## Na2CrO2 (Immm)
DFT-PBE results
mean density of states in a window of roughly ±0.2 eV centred on EF: 0.585 states/eV per atom
DOS spin polarization near EF: 77.22 %
maximum atom-resolved spin moment: 2.882 Bohr magnetons

## HfPtS2Te2, sheet, uniaxial strain εyy = +1%, y in-plane and ⊥ shortest lattice vector
DFT-r2SCAN results
mean density of states in a window of roughly ±0.2 eV centred on EF: 0.189 states/eV per atom

## Ge2VSbTe5 (P3m1), +0.8% biaxial strain in the (0001) plane
revPBE results
mean density of states in a window of roughly ±0.2 eV centred on EF: 0.433 states/eV per atom
DOS spin polarization near EF: 88.74 %
maximum atom-resolved spin moment: 2.174 Bohr magnetons

## Ir-Ag-Cu-In compound IrAgCuIn (Pmmm), -2.25% isotropic strain within the (001) plane
LAK results
mean density of states in a window of roughly ±0.2 eV centred on EF: 0.265 states/eV per atom
average vF: 7.173 10⁵ m/s

## TaHf2NbGe4 (Pmmm)
DFT-r2SCAN results
mean density of states in a window of roughly ±0.2 eV centred on EF: 0.456 states/eV per atom

## Li2AgSb (Fm-3m)
DFT-PBE results
mean density of states in a window of roughly ±0.2 eV centred on EF: 0.278 states/eV per atom
average vF: 6.635 10⁵ m/s

## PbMnS3 (P63mc)
DFT-r2SCAN results
remark: doubtful
mean density of states in a window of roughly ±0.2 eV centred on EF: 0.119 states/eV per atom
DOS spin polarization near EF: 21.73 %

## CaIrO3 (calcium iridium oxide) (Cmcm)
DFT (LDA) results
mean density of states in a window of roughly ±0.2 eV centred on EF: 0.738 states/eV per atom
maximum atom-resolved spin moment: 0.001 Bohr magnetons

## SrCd2Si2 (strontium cadmium silicide) (P-3m1), fixed SrAl2Si2 cell
DFT-PBE results
mean density of states in a window of roughly ±0.2 eV centred on EF: 0.577 states/eV per atom

## Fe-Pt-Ni compound Fe2PtNi (Pmmm), +4.5% isotropic strain within the (010) plane
DFT (LDA) results
mean density of states in a window of roughly ±0.2 eV centred on EF: 0.833 states/eV per atom
average vF: 3.123 10⁵ m/s
DOS spin polarization near EF: -61.40 %
maximum atom-resolved spin moment: 2.727 Bohr magnetons

## rock-salt YS (Fm-3m)
PW91 results
mean density of states in a window of roughly ±0.2 eV centred on EF: 0.467 states/eV per atom
average vF: 8.560 10⁵ m/s
Hill shear modulus: 43.08 GPa
Hill-averaged Young's modulus: 112.2 GPa
elastic stiffness coefficient c11: 227.8 GPa
elastic stiffness coefficient c12: 28.39 GPa
observed: shear modulus 48.9 GPa (from the elastic constants, on a single crystal), Young's modulus 125.5 GPa (single crystal, isotropic average of ultrasonic single-crystal elastic constants), C11 250 GPa, C12 20 GPa

## Gd-Cu-Sn compound GdCuSn (P63mc), +2% strain applied along the [1-100] axis
DFT-PBE results
remark: doubtful
mean density of states in a window of roughly ±0.2 eV centred on EF: 0.183 states/eV per atom
DOS spin polarization near EF: 16.28 %

## Ti3MoSi3Ge (Pm), -1% strain applied along the [100] axis
DFT (LDA) results
mean density of states in a window of roughly ±0.2 eV centred on EF: 0.588 states/eV per atom

## Mg2CdPI2Cl (P4/mmm), +2% strain applied along the [001] axis
DFT-PBE results
mean density of states in a window of roughly ±0.2 eV centred on EF: 0.100 states/eV per atom
ΔE vs. the undeformed cell: 1.908 meV/atom
tension-positive uniaxial stress: 1.189 GPa

## A15 V3Ir (Pm-3n)
DFT-PBEsol results
mean density of states in a window of roughly ±0.2 eV centred on EF: 0.668 states/eV per atom

## CoIr2Si6 (P-3m1), +2% uniaxial strain along [1-100]
vdW-DF results
mean density of states in a window of roughly ±0.2 eV centred on EF: 0.340 states/eV per atom

## Fe2CoPd (R-3m)
DFT-PBEsol results
remark: doubtful
mean density of states in a window of roughly ±0.2 eV centred on EF: 1.151 states/eV per atom
DOS spin polarization near EF: -71.00 %

## CaMgGe2Si2 (R3m)
DFT-r2SCAN results
mean density of states in a window of roughly ±0.2 eV centred on EF: 0.163 states/eV per atom

## Ba2N (R-3m)
DFT-PBE results
mean density of states in a window of roughly ±0.2 eV centred on EF: 0.616 states/eV per atom
average vF: 2.871 10⁵ m/s

## Ru-Rh-Co compound RuRhCo2 (Cmmm), +1.6% isotropic strain within the (001) plane
DFT-PBE results
mean density of states in a window of roughly ±0.2 eV centred on EF: 1.368 states/eV per atom
average vF: 3.532 10⁵ m/s
DOS spin polarization near EF: -4.85 %
maximum atom-resolved spin moment: 1.000 Bohr magnetons

## In2B2N3As (P-6m2)
DFT (LDA) results
mean density of states in a window of roughly ±0.2 eV centred on EF: 0.287 states/eV per atom

## Fe-Co-Ni compound Fe3Co2Ni (P4/mmm), under biaxial strain of -3.6% in the (001) plane, other dimensions fixed
AM05 results
mean density of states in a window of roughly ±0.2 eV centred on EF: 1.071 states/eV per atom
DOS spin polarization near EF: -77.81 %
maximum atom-resolved spin moment: 2.581 Bohr magnetons
ΔE vs. the undeformed cell: 42.19 meV/atom
average in-plane stress (σxx + σyy)/2 (tensile > 0): -19.11 GPa

## HfMoN2 (hafnium molybdenum nitride) (P-3m1), -4.5% isotropic strain within the (0001) plane
DFT-PBEsol results
mean density of states in a window of roughly ±0.2 eV centred on EF: 0.219 states/eV per atom
average vF: 4.113 10⁵ m/s

## Ta3Cr3N4 (tantalum chromium nitride) (P4mm)
LAK results
remark: doubtful: a missing or small moment may come from starting with too little spin, or none
mean density of states in a window of roughly ±0.2 eV centred on EF: 0.567 states/eV per atom

## Ru-Fe compound RuFe4 (Fmmm), applied [001]–[100] shear of +5.4%
DFT-PBEsol results
mean density of states in a window of roughly ±0.2 eV centred on EF: 0.960 states/eV per atom
DOS spin polarization near EF: 13.64 %
maximum atom-resolved spin moment: 2.371 Bohr magnetons
ΔE vs. the undeformed cell: 14.95 meV/atom
τ: 7.631 GPa

## Co2Ag3Cu (P2/m), +2.25% shear strain between [100] and [010]
DFT-PBEsol results
mean density of states in a window of roughly ±0.2 eV centred on EF: 0.919 states/eV per atom
DOS spin polarization near EF: -67.37 %
maximum atom-resolved spin moment: 1.721 Bohr magnetons
ΔE vs. the undeformed cell: 1.226 meV/atom
τ: 1.232 GPa

## Fe2O3 (iron oxide) (R-3c)
DFT-PBEsol results
mean density of states in a window of roughly ±0.2 eV centred on EF: 0.800 states/eV per atom
DOS spin polarization near EF: -97.97 %
maximum atom-resolved spin moment: 0.932 Bohr magnetons
observed: ordered moment 4.22 μB (powder, for Fe, neutron diffraction)

## L12 Au3Cu, +1.5% isotropic strain within the (001) plane
PBEsol+D3(BJ) results
mean density of states in a window of roughly ±0.2 eV centred on EF: 0.241 states/eV per atom
average vF: 9.086 10⁵ m/s
ΔE vs. the undeformed cell: 2.246 meV/atom
average in-plane stress (σxx + σyy)/2 (tensile > 0): 1.709 GPa

## ZrNb2N3 (zirconium niobium nitride) (P-3m1)
rev-vdW-DF2 results
mean density of states in a window of roughly ±0.2 eV centred on EF: 0.457 states/eV per atom

## Co4InGe (cobalt indium germanide) (P-6m2)
DFT-r2SCAN results
mean density of states in a window of roughly ±0.2 eV centred on EF: 0.981 states/eV per atom
DOS spin polarization near EF: -72.19 %
maximum atom-resolved spin moment: 1.906 Bohr magnetons

## Y2InAs3 (yttrium indium arsenide) (P-6m2)
DFT-PBE results
mean density of states in a window of roughly ±0.2 eV centred on EF: 0.213 states/eV per atom

## half-Heusler LiInSn (F-43m)
DFT (LDA) results
remark: doubtful
mean density of states in a window of roughly ±0.2 eV centred on EF: 0.070 states/eV per atom